* CdZn2Sc3 in No. 123, using the Sc3Zn2In cell parameters: HSE06 theoretical band gap 0.00 eV
* Ga9NAs8 in No. 157: PET-MAD-S 1.6+D3(BJ) (machine-learned potential) formation energy -0.39 eV per atom
* Si4GeC3 in P-43m: r²SCAN+D3(BJ) volume 12.6 Å³ per atom
* Pt2FeSb in No. 139: PBEsol longitudinal speed of sound in a polycrystal 4.038 km/s, transverse speed of sound in a polycrystal 1.814 km/s, elastic Debye temperature 243.7 K
* ordered W0.5Mo0.5Si2C3 in No. 156: r²SCAN+SOC density of states within about 0.4 eV of the Fermi level 0.288 states/eV per atom
* Pb2ZnSn3Se6 in C2/m: rSCAN theoretical smallest direct gap 0.598 eV
* ZrMg2SO3 in No. 8: optPBE-vdW theoretical band gap 1.90 eV
* Sn2Cs2O3 in No. 166: MACE-MPA-0 (machine-learned potential) shear modulus (Hill average) 13.81 GPa, Young's modulus (Hill average) 32.76 GPa, elastic constant C11 67.56 GPa, elastic constant C12 15.09 GPa, elastic constant C13 3.36 GPa, elastic constant C33 16.50 GPa
* AgPt2Ta in No. 139: PBEsol elastic Debye temperature 306.7 K
* Pb4GeTe5 in I4/mmm: HSE06 volume 33.1 Å³ per atom
* Al4InN2As3 in No. 119: PET-OMAD-S (machine-learned potential) lowest optical phonon at the zone centre (negative if imaginary) 44.49 cm⁻¹
* MgNiIn in I4mm: SevenNet-l3i5 (machine-learned potential) formation energy -0.17 eV per atom
* ordered ZrZnGa0.5Al0.5 in No. 187: r2SCAN density of states within about 0.2 eV of the Fermi level 0.342 states/eV per atom, Drude plasma energy (mean over directions) 3.952 eV, Drude plasma energy (in the basal plane) 2.893 eV, Drude plasma energy (along c) 5.488 eV, resistivity times mean free path, ρλ (mean over directions) 18.13 10⁻¹⁶ Ω m², resistivity times mean free path, ρλ (in the basal plane) 29.12 10⁻¹⁶ Ω m²
* Mg2Ca2AsS2Cl in No. 44, using the Ca2Mg2AsSe2Cl cell parameters: HSE06 theoretical smallest direct gap 2.559 eV
* CuAuZn4 in No. 123, using the Pd4AuCu cell parameters: HSE12s theoretical band gap 0.00 eV
* Au2HPS4 in No. 1: r2SCAN (remark: without LO-TO splitting) highest zone-center phonon 2609 cm⁻¹
* CuScO2 in C2/m: PET-MAD-S 1.6 (machine-learned potential) volume 12.7 Å³ per atom; vs experiment: CuScO2 (P63/mmc): volume 12.74 Å³/atom (290 K, diffraction)
* Mn2CuAs2O8 in No. 2, using the CuZn2As2O8 cell parameters: r2SCAN magnetic moment 0.84 μB per atom
* BiZnCu in No. 63: HSE06 (remark: doubtful: it includes the strain energy of another functional's geometry) formation energy 0.01 eV per atom
* Ca4PSbO in I4mm: mBEEF electron effective mass 0.31 electron masses
* AlCuSiSe4 in No. 82: HSE06 theoretical band gap 3.01 eV
* Ti4AuAg in P4/mmm: MACE-MPA-0 (machine-learned potential) formation energy -0.20 eV per atom
* ordered MgS0.8Te0.2 in No. 160: r²SCAN+D3(BJ)-ATM electron effective mass 0.27 electron masses
* Ag3P in No. 59: rSCAN (remark: doubtful: it includes the strain energy of another functional's geometry) formation energy 0.18 eV per atom
* SnKS3 in No. 2: PBEsol hole mass (harmonic mean over directions) 1.617 m_e, shear modulus (Hill average) 8.37 GPa, Young's modulus (Hill average) 21.69 GPa, Poisson's ratio (Hill average) 0.296, longitudinal speed of sound in a polycrystal 3.051 km/s
* Pb3SnIr2 in No. 224, applied [001]–[110] shear of +4.5%: HSE06 theoretical band gap 0.00 eV
* ordered Cs0.25Rb0.5K0.25I in No. 65: SOGGA11-X volume 50.4 Å³ per atom
* ordered AlAs0.5Sb0.5 in No. 115, uniaxial strain ∥ [110]: -1.5%: LDA theoretical smallest direct gap 0.577 eV
* V2SbS in No. 160: optB86b-vdW volume 16.3 Å³ per atom
* AlZnCu4 in No. 12, -0.75% (100) biaxial strain: r2SCAN (remark: doubtful: it relaxed to a cell whose proportions differ from the given one's by over 8%) theoretical band gap 0.00 eV
* AlGaMgO4 in No. 160: HSE06 theoretical smallest direct gap 4.851 eV
* La2Ba2O5 in No. 12, using the Ba2Y2O5 cell parameters: PBEsol (remark: without LO-TO splitting) highest zone-center phonon 550 cm⁻¹